Computed values

Calculations on MnNiAgIn (P4mm) with PBE (remark: not the ground state) yield a DOS near EF (about ±0.2 eV) of 0.691 states/eV per atom, an average vF of 3.406 10⁵ m/s, a spin polarization near EF of -29.07 % and a largest atomic spin magnetic moment of 3.614 μ_B.
Calculations on ordered TiW0.5Mo0.5Al6 (I4/mmm) (at 3 GPa) with PBEsol yield a DOS near EF (about ±0.4 eV) of 0.337 states/eV per atom.
Calculations on Pb4Zn4S3Te5 (P3m1) with PBE (remark: doubtful: it includes the strain energy of another functional's geometry) yield a formation enthalpy of -0.36 eV atom⁻¹.
With PET-OMat-S (machine-learned potential), we obtain for ordered ZnSe0.5Te0.5 (R3m) (+1% biaxial strain in the (0001) plane) (remark: without LO-TO splitting) a highest phonon wavenumber at q = 0 (without LO–TO splitting) of 196 cm⁻¹.
With PBEsol, we obtain for Ge2STe (Pm) (+1% biaxial strain in the (001) plane) (remark: doubtful: the gap is so narrow that the bands may be crossed or inverted) a theoretical Eg of 0.02 eV.
Calculations on LaNbO4 (P2/c) (on the lattice of YNbO4) with PBEsol yield a theoretical minimum direct band gap of 3.674 eV. Experimentally, unstrained LaNbO4 (monoclinic fergusonite, C2/c) has a band gap of 4.35 eV (powder, UV-vis diffuse reflectance).
Calculations on a free-standing 2D crystal of AlB3N2P2 with PBEsol yield a conduction band minimum below the vacuum level of 3.75 eV.
With LDA, we obtain for LaAgSb2 (P4/nmm) a DOS near EF (about ±0.2 eV) of 0.265 states/eV per atom.
With PBEsol, we obtain for BaAl2SnO6 (P4/mmm) a DOS near EF (about ±0.2 eV) of 0.201 states/eV per atom.
With PBEsol, we obtain for Cu3Au-type Ag3Au a mean atomic volume of 16.7 Å^3/atom.
Calculations on KBiZr2O6 (P4/mmm) with r²SCAN (remark: doubtful) yield a hole eff. mass (directional harmonic avg.) of 1.747 m_0.
With LDA, we obtain for TaMoN2 (P-6m2) (at 4 GPa) a DOS near EF (about ±0.2 eV) of 0.394 states/eV per atom.
With PBEsol, we obtain for Ti4C3 (R-3m) (-1.5% biaxial strain in the (10-10) plane) a unit cell dimension a of 3.556 Å, a lattice parameter c of 23.86 Å, a calculated density of 4.416 g cm⁻³, an average nearest-neighbour interatomic distance of 2.055 Å, a min. C–1NN distance of 2.029 Å and a largest C–ligand distance in the first coordination shell of 2.247 Å.
With MACE-MPA-0 (machine-learned potential), we obtain for CuCo3 (P4/mmm) a mean atomic volume of 11.2 Å^3/atom.
With PBE, we obtain for Fe3NiB4 (Cm) (+1% uniaxial strain along [100], other dimensions held) a net magnetization of 0.21 Bohr magnetons per atom.
With MACE-MPA-0 (machine-learned potential), we obtain for PdAuAg6 (P4/mmm) (-1.6% biaxial strain in the (001) plane) a mean atomic volume of 17.4 Å^3/atom.
With PBEsol, we obtain for ordered Ta0.5Nb0.5C (P-6m2) (+2% uniaxial strain along [11-20]) a DOS near EF (about ±0.2 eV) of 0.433 states/eV per atom, an average vF of 6.099 10⁵ m/s and a tension-positive uniaxial stress of 0.796 GPa.
Calculations on niccolite (nickel arsenide) (at 10 GPa) with PBE yield a unit cell dimension a of 3.573 Å, a lattice parameter c of 4.929 Å, a calculated density of 8.144 g cm⁻³, an average nearest-neighbour interatomic distance of 2.403 Å, a min. As–1NN distance of 2.403 Å and a largest As–ligand distance in the first coordination shell of 2.403 Å. When NiAs (NiAs type, P63/mmc) at ambient pressure is measured, a = 3.62, c = 5.04 Å. When NiAs (nickeline, P63/mmc) at ambient pressure is measured, the density is 7.8 g/cm³ (printed as specific gravity).
With rSCAN, we obtain for SnCSi6 (P-42m) (+2.25% uniaxial strain along [001]) a strain energy of 3.409 meV/atom and a tension-positive uniaxial stress of 2.775 GPa.
Calculations on strontium aluminum tantalate (P4/mmm) with SevenNet-l3i5 (machine-learned potential) yield a formation enthalpy of -3.02 eV atom⁻¹.
With PBEsol, we obtain for B2 MgAg (Pm-3m) a DOS near EF (about ±0.2 eV) of 0.286 states/eV per atom and an average vF of 12.87 10⁵ m/s.
Calculations on Mo6PtAl (Pm-3) with PET-OMat-S (machine-learned potential) yield a mean atomic volume of 15.5 Å^3/atom.
Calculations on InGaNSb (P3m1) with PBE yield a mean atomic volume of 23.0 Å^3/atom.
With PBE, we obtain for ZrTi4N5 (R-3m) (-0.8% biaxial strain in the (10-10) plane) a strain component in the direction normal to (10-10) of 0.532 %.